Al1 Co1 in P4/mmm, #123, on the lattice of TiAl
functional: DFT-PBEsol
magnetic moment: 0.35 μB per atom

Ba1 Ge1 H1 Sc1 in P-6m2, #187
functional: DFT-r2SCAN
cell volume per atom: 23.0 Å^3/atom

Ge2 Ta1 Ti1 in P4mm, #99, on the lattice of TiMoGe2
functional: DFT-PBEsol
phonon-limited basal-plane resistivity at 300 K: 10.10 μΩ-cm
c-axis electron-phonon resistivity at 300 K: 28.44 μΩ-cm
electron-phonon coupling parameter: 0.365
electron mean free path (EMFP) at 300 K: 7.766 nm

Pt2Al3 in P-3m1, +1.5% biaxial strain in the (0001) plane
functional: vdW-DF-C09
DOS within ~0.2 eV of EF: 0.181 states/eV per atom
elastic strain energy: 6.640 meV per atom
average in-plane normal stress (+ tensile, − compressive): 4.373 GPa

PbTiO3 in P4mm, +1.5% biaxial strain in the (001) plane
functional: DFT-PBE
remark: doubtful: it relaxed to a cell whose proportions differ from the given one's by over 8%
calculated band gap Eg: 1.88 eV

fcc Ag, -1.5% biaxial strain in the (001) plane
functional: CHGNet 0.3.0 (machine-learned potential)
elastic strain energy: 1.165 meV per atom
average in-plane normal stress (+ tensile, − compressive): -0.793 GPa

antifluorite Na2S in Fm-3m
functional: GW (G0W0 from PBE)
calculated direct gap Eg,dir: 4.242 eV

Ge1 Hf2 in I4/mcm, #140, +1.5% biaxial strain in the (001) plane, other dimensions held
functional: PBE+SOC
calculated band gap Eg: 0.00 eV
measured: unstrained Ge1 Hf2 (I4/mcm): band gap 0 eV (metallic, no gap)

Hf2TaC2N in P-3m1
functional: DFT-PBEsol
cell volume per atom: 11.5 Å^3/atom

O3-NaCoO2, +1% biaxial strain in the (0001) plane, other dimensions held
functional: DFT-r2SCAN
remark: doubtful
hole effective mass (harmonic mean over directions): 4.188 m_0

ordered In0.75Ga0.25As in P-4m2, #115
functional: DFT-PBEsol
bulk modulus K: 58 GPa

Ga2AlN3 in P-3m1, on the lattice of Sc2AlN3
functional: DFT-PBEsol
average nearest-neighbor distance ⟨dNN⟩: 2.158 angstrom
⟨dNN⟩ (Ga site, 6-fold coordination): 2.187 angstrom

B1 In1 P2 in R-3m, #166
functional: DFT-PBE
remark: without LO-TO splitting
top zone-centre optical mode: 396 cm⁻¹

Li1 Nb1 O3 in P63, #173
functional: DFT-PBEsol
elastic stiffness constant C33: 261.1 GPa
elastic stiffness constant C44: 95.93 GPa
Hill-averaged Poisson ratio: 0.237
vL (polycrystal): 7.263 km/s
transverse acoustic velocity vT in polycrystalline form: 4.266 km/s
Debye temperature (elastic): 656.4 K
measured: Li1 Nb1 O3 (R3c): Poisson's ratio 0.25, longitudinal speed of sound 6.57 km/s (acoustic velocity for backward Brillouin scattering), transverse speed of sound 3.57 km/s, Debye temperature 503 K (diffraction, niobium-rich crystal, X-ray Debye-Waller factor)

ordered In0.5Al0.5P in P3m1, #156, -4.5% biaxial strain in the (0001) plane
functional: DFT-PBEsol
cell volume per atom: 21.3 Å^3/atom

ordered Ga0.25Al0.75N in I-42m, #121
functional: PET-OMat-S (machine-learned potential)
cell volume per atom: 10.9 Å^3/atom

RuO2 in P42/mnm, +1.5% uniaxial strain along [110]
functional: DFT-PBEsol
cell volume per atom: 10.4 Å^3/atom
measured: unstrained RuO2 (P42/mnm): volume 10.46 Å³/atom (diffraction)

Sc2BiSb in P4/mmm
functional: DFT (LDA)
calculated band gap Eg: 0.00 eV

HfZr3N4 in Pm-3m
functional: PET-OMAD-S (machine-learned potential)
isotropic shear modulus μ (Hill approximation): 141.3 GPa
Hill-averaged Young's modulus: 356.3 GPa
maximum zone-centre vibrational frequency of the computational cell: 513.4 cm⁻¹
ZrN–HfN mixing energy (Fm-3m endmembers as reference): -0.651 meV per atom
Hill-averaged Poisson ratio: 0.261
vL (polycrystal): 6.954 km/s

C1 Mo2 N2 Nb1 in P3m1, #156, on the lattice of Ta2NbCN2
functional: DFT-PBE
DOS within ~0.2 eV of EF: 0.337 states/eV per atom

WC-type MoP, at 8 GPa
functional: DFT-PBEsol
cell length a: 3.167 angstrom
c-axis length: 3.151 angstrom
ρ: 7.700 g/cc
average nearest-neighbor distance ⟨dNN⟩: 2.414 angstrom
minimum distance from Mo to its nearest neighbors: 2.414 angstrom
maximum distance from Mo to its first-shell neighbors: 2.414 angstrom
measured: MoP (P-6m2) at ambient pressure: a = 3.22, c = 3.19 Å; MoP (hexagonal, P-6m2) at ambient pressure: density 7.34 g/cm³ (298 K)

hexagonal ZnS
functional: DFT-PBEsol
bulk modulus K: 79 GPa
measured: bulk modulus 80 GPa (energy-dispersive x-ray diffraction in a diamond anvil cell)

fluorite-type VH2, -1.5% biaxial strain in the (001) plane, other dimensions held
functional: DFT-PBEsol
ρλ perpendicular to the c-axis: 7.104 10⁻¹⁶ Ω m²
ρ0λ along c: 6.603 10⁻¹⁶ Ω m²
elastic strain energy: 3.819 meV per atom
average in-plane normal stress (+ tensile, − compressive): -7.059 GPa

rock-salt SrS in Fm-3m, +1.2% uniaxial strain along [111]
functional: PET-OMAD-S (machine-learned potential)
elastic strain energy: 0.710 meV per atom
uniaxial stress (tension positive): 0.744 GPa

α-Ti in P63/mmc, #194, +3% biaxial strain in the (0001) plane
functional: DFT-r2SCAN
DOS within ~0.2 eV of EF: 0.927 states/eV per atom
average band velocity magnitude at EF: 3.123 10⁵ m/s
orientationally averaged unscreened plasma frequency: 3.999 eV
intraband plasma frequency ωp (E ∥ ab): 4.078 eV
Drude ħω_p (c-axis component): 3.837 eV
direction-averaged ρλ: 11.78 10⁻¹⁶ Ω m²
measured: unstrained Ti (P63/mmc): plasma energy 2.52 eV (Drude fit by eye to infrared optical constants)

ordered GaP0.5Sb0.5 in P3m1, #156
functional: r²SCAN+D4
DOS within ~0.2 eV of EF: 0.023 states/eV per atom

LaAl2Ge2 in P-3m1
functional: MACE-MPA-0 (machine-learned potential)
cell volume per atom: 22.7 Å^3/atom
measured: volume 22.43 Å³/atom (diffraction)

ordered Mg0.5Zn0.5O in R-3m, #166
functional: DFT (LDA)
cell volume per atom: 9.2 Å^3/atom

KCaF3 in Pm-3m
functional: DFT-PBEsol
isotropic shear modulus μ (Hill approximation): 26.78 GPa
Hill-averaged Young's modulus: 68.80 GPa
elastic stiffness constant C11: 121.2 GPa
elastic stiffness constant C12: 19.24 GPa
elastic stiffness constant C44: 16.87 GPa
maximum zone-centre vibrational frequency of the computational cell: 490.1 cm⁻¹

InGaAlN3 in P3m1, -0.8% biaxial strain in the (0001) plane
functional: LAK
cell volume per atom: 12.6 Å^3/atom

ScInGaN3 in P3m1
functional: DFT-PBE
formation enthalpy: -0.53 eV per atom

rock-salt ZrN in Fm-3m, +1.5% uniaxial strain along [110], other dimensions held
functional: DFT-PBEsol
DOS within ~0.2 eV of EF: 0.332 states/eV per atom
average band velocity magnitude at EF: 10.14 10⁵ m/s
orientationally averaged unscreened plasma frequency: 8.786 eV
direction-averaged ρλ: 6.657 10⁻¹⁶ Ω m²
elastic strain energy: 3.578 meV per atom
uniaxial stress (tension positive): 6.500 GPa
measured: ZrN (Fm-3m): plasma energy 7.35 eV (film, 295 K, Drude-Lorentz fit to published optical spectra)